First-principles data

compound	symmetry	functional	remark	volume per atom [Å³/atom]	expt.
Al3AsSb2	Cmcm	PBEsol	-	21	-
Cl	I-43m	HSE06+D3	doubtful: two programs disagree under rev-vdW-DF2	55	Cl (Cmce): volume 28.35 Å³/atom (100 K, diffraction)